First-principles data

Compound; Space group; System; Functional; Result; experimental value
antifluorite magnesium plumbide; -; -; PBEsol; average volume per atom 26.5 A^3/atom; volume = 26.62 Å³/atom (diffraction)
wurtzite BP; P63mc; at 4 GPa; PBE+D3(BJ); average volume per atom 11.2 A^3/atom; BP (F-43m) at ambient pressure: volume = 11.68 Å³/atom (diffraction)
trigonal ordered Ga0.5Al0.5P; P3m1; -; PBEsol+D3; directional harmonic mean hole mass ⟨1/mh*⟩⁻¹ 0.321 m0; -
SrMg2Si2; P-3m1; -; PBEsol; "near-Fermi-level density of states (DOS, window half-width ≈ 0.2 eV) 0.923 states/eV per atom; elastic modulus C11 51.98 GPa; elastic modulus C12 43.40 GPa; elastic modulus C13 35.45 GPa; elastic modulus C33 50.33 GPa; elastic modulus C44 22.64 GPa"; -
AlB2-type titanium diboride; P6/mmm; +1.2% axial strain in the [1-100] direction; PBE; near-Fermi-level density of states (DOS, window half-width ≈ 0.2 eV) 0.123 states/eV per atom; -
tetragonal ordered Ge0.5Si0.5C; P-4m2; -; SCAN; computed smallest direct gap 2.140 eV; -
trigonal AlInNSb; P3m1; -; PET-OMAD-S (machine-learned potential); bulk modulus B0 68 GPa; -
hexagonal Al5Mo; P6322; -; LDA (VWN); near-Fermi-level density of states (DOS, window half-width ≈ 0.4 eV) 0.201 states/eV per atom; -